tetragonal Ni$_2$CoFe (P4/mmm, tetragonal), +2% (001) biaxial strain by hybrid DFT (HSE06) => mean atomic volume 12 Å³/atom
Be2PbS3 (P-3m1) by r²SCAN+SOC => mean atomic volume 16 Å³/atom
orthorhombic Ti$_3$TaC$_2$Si$_2$ (Pmm2, orthorhombic) by SevenNet-l3i5 (machine-learned potential) => mean atomic volume 14 Å³/atom
tetragonal Ba$_4$SSe$_3$ (P4/mmm, tetragonal) by PET-OMAD-S (machine-learned potential) => mean atomic volume 34 Å³/atom
monoclinic Al$_3$InN$_3$P (Pm, monoclinic) by DFT-PBEsol => mean atomic volume 14 Å³/atom
orthorhombic MoW$_3$ (Cmcm, orthorhombic) by DFT-PBEsol => mean atomic volume 16 Å³/atom
orthorhombic Zn$_3$La$_2$Ge (Pmm2, orthorhombic) by hybrid DFT (HSE06) => mean atomic volume 24 Å³/atom
tetragonal MoZrN (P4/nmm, tetragonal), under 12 GPa by optB88-vdW => mean atomic volume 13 Å³/atom
trigonal Sn$_2$Ir$_2$Cd (P$\bar{3}$m1, trigonal), +3% (0001) biaxial strain by DFT-PBEsol => mean atomic volume 20 Å³/atom
CdIn2GeSbAs3 (Cm) by B3LYP+SOC => mean atomic volume 30 Å³/atom
tetragonal ScBaS$_2$F (P4/mmm, tetragonal) by DFT-PBEsol => mean atomic volume 21 Å³/atom
triclinic AlSn$_3$Ca$_2$ (P1, triclinic) by hybrid DFT (HSE06) => mean atomic volume 27 Å³/atom
Ga5P3As2 (Imm2) by DFT (r2SCAN) => mean atomic volume 21 Å³/atom
fcc Pt, uniaxially strained by +3% along [001] by GFN1-xTB (tight binding) => mean atomic volume 17 Å³/atom; vs expt.: unstrained Pt (Fm-3m): volume = 15.08 Å³/atom (diffraction)
trigonal ZnLiNaS$_2$ (P3m1, trigonal) by DFT (r2SCAN) => mean atomic volume 18 Å³/atom
orthorhombic Mn$_2$B$_2$Si (Cmmm, orthorhombic), -2.4% (001) biaxial strain by SCAN+rVV10 => mean atomic volume 8 Å³/atom